Simulation summary

Crystal; Symmetry; Case; experimental value; Functional; Remark; Result
Pd2Te3; -; (10-10) film, about 11 Å thick, with S for the outermost Te; -; HSE06 hybrid DFT; -; calculated energy band gap 0.00 eV
TiRh₆Al₅(010) slab; Cmmm, no. 65; 12.6 Å film; -; HSE06 hybrid DFT; doubtful: it includes the strain energy of another functional's geometry; surface energy per unit area 1.83 J/m^2
Sr₃MgY₃S₈; R-3m, no. 166; Cᵢ[0] center, 30-atom cell, from the pure elements; -; PET-MAD-S 1.6 (machine-learned potential); -; energy of formation 3.66 eV
In₂Ga₂S₃Se; Cm, no. 8; two-dimensional structure, 2 layers; -; SCAN; doubtful; electron affinity χ 4.41 eV
Mo3VSeTe7; P3m1; I substituting for Te (site 6 of 7), 1 in 21; -; rVV10; -; "total spin moment per cell 1.95 Bohr magnetons; maximum atom-resolved spin moment 0.672 Bohr magnetons"
Ni₂CuAl₄(11-20) slab; R-3m, no. 166; 6.1 Å film; -; DFT (PBEsol); -; density of states within about 0.2 eV of the Fermi energy 0.439 states/eV per atom
NiPtBi₂O₈; P2/m, no. 10; Ni_Bi[0] center, 24-atom cell; -; r2SCAN meta-GGA; -; "average outward displacement of the defect's nearest neighbors -0.092 Å; greatest distance moved by any host atom 0.161 Å"
WNi₃; I4/mmm, no. 139; -; -; DFT (PBEsol); without LO-TO splitting; highest optical phonon frequency at Γ 269 cm-1
Ca2MgZn4Ge3; P-4m2; Ag substituting for Mg, 1 in 4; -; BEEF-vdW; doubtful: it includes the strain energy of another functional's geometry; ΔE_sub 0.23 eV
Zn₂Cr₃O₈; C2/m, no. 12; -; -; HSE06 hybrid DFT; doubtful; calculated energy band gap 0.97 eV
1T-TiS₂; P-3m1, no. 164; two-dimensional structure, 3 layers; -; r2SCAN+D3(BJ); -; electron affinity χ 5.86 eV
YRuRhSn; F-43m, no. 216; -; -; HSE06 hybrid DFT; -; density of states within about 0.2 eV of the Fermi energy 0.084 states/eV per atom
TiPdNi₄; F-43m, no. 216; Au_Pd center, 1 in 4; -; DFT (PBEsol); -; ΔE_sub -0.05 eV
NbPdSi; Pnma, no. 62; Pt_Pd center, 1 in 8; -; r2SCAN meta-GGA; -; "unit cell dimension a 6.461 Å; b lattice parameter 3.761 Å; lattice parameter c 7.444 Å; average distance from the impurity site to the 4 nearest atoms 2.449 Å; lattice volume change on a per-atom basis 0.088 %"
Pt₂BiSe₃; R-3m, no. 166; Sn_Bi center, 1 in 4; -; DFT-LDA; -; density of states within about 0.4 eV of the Fermi energy 0.423 states/eV per atom
Ta₂W₄Mo; R-3m, no. 166; Re_W center (next to 3 Mo, 4 Ta and 7 W), 1 in 16; -; r2SCAN+rVV10; -; density of states within about 0.4 eV of the Fermi energy 0.374 states/eV per atom
WTiO₄; I4₁md, no. 109; -; -; HSE12; -; density of states within about 0.4 eV of the Fermi energy 0.255 states/eV per atom
Mg₆Y₂Zr; P6/mmm, no. 191; -; -; v2-sregTM; -; density of states within about 0.2 eV of the Fermi energy 0.945 states/eV per atom
InGaN₂; Pm, no. 6; Pb_In center (site 2 of 3), 1 in 6; In0.5Ga0.5N (alloy, wurtzite, P63mc): band gap = 1.75 eV (film, 295 K, optical absorption); HSE06 hybrid DFT; -; "calculated widest band gap in the vicinity of the Fermi level 0.618 eV; calculated HOMO-LUMO gap 0.000 eV"
CsKLiAlH₆; F-43m, no. 216; -; -; RPA@r2SCAN; doubtful: it includes the strain energy of another functional's geometry; ΔHf -0.32 eV/atom
SrCa2Ga2; I4/mmm; Ta substituting for Sr, 1 in 5; -; r2SCAN meta-GGA; -; ΔE_sub 4.10 eV
InGa₃P₂Sb₂; P-4m2, no. 115; Si_Ga center (next to 4 Sb), 1 in 12; -; r2SCAN+SOC; doubtful; ΔE_sub 1.41 eV
BaZn₃P₃; Pm-3n, no. 223; Mg_Zn center, 1 in 12; -; r2SCAN+SOC; doubtful: it includes the strain energy of another functional's geometry; ΔE_sub -0.32 eV
NaBC; P63/mmc; Ge substituting for B, 1 in 18; -; PET-MAD-S 1.6 (machine-learned potential); -; ΔE_sub 2.67 eV
LaPdGe₂Si(100) slab; I4mm, no. 107; 11.1 Å film; -; r2SCAN+D3(BJ)-ATM; -; E_vac − EF 3.91 eV
Ba₃CaMg₂; P4/mmm, no. 123; -; -; DFT-LDA; -; density of states within about 0.2 eV of the Fermi energy 1.110 states/eV per atom
Nb₆CN₂; -; (10-10) surface slab, about 9 Å thick (on the ordered crystal's own axes), with Ti for the outermost Nb; -; r2SCAN meta-GGA; -; density of states within about 0.2 eV of the Fermi energy 0.447 states/eV per atom
Rb₂Na₂Cd₂Te₃Se; Pm, no. 6; -; -; HSE06 hybrid DFT; -; calculated energy band gap 2.26 eV
TaAuAg(110) slab; P4/nmm, no. 129; 6.0 Å film; -; EAM (force field); -; surface energy per unit area 1.26 J/m^2
TiMo5IrAg; Pmm2; neutral Mo vacancy (site 1 of 3), 32-atom cell, from the pure elements; -; r2SCAN meta-GGA; -; energy of formation 1.97 eV
Sc₄CS₃; I4/mmm, no. 139; Se_S center (site 2 of 2), 1 in 12; -; DFT-LDA; -; density of states within about 0.4 eV of the Fermi energy 0.362 states/eV per atom
Mg₂Au₃Ag₃; Immm, no. 71; -; -; DFT (PBEsol); -; density of states within about 0.2 eV of the Fermi energy 0.290 states/eV per atom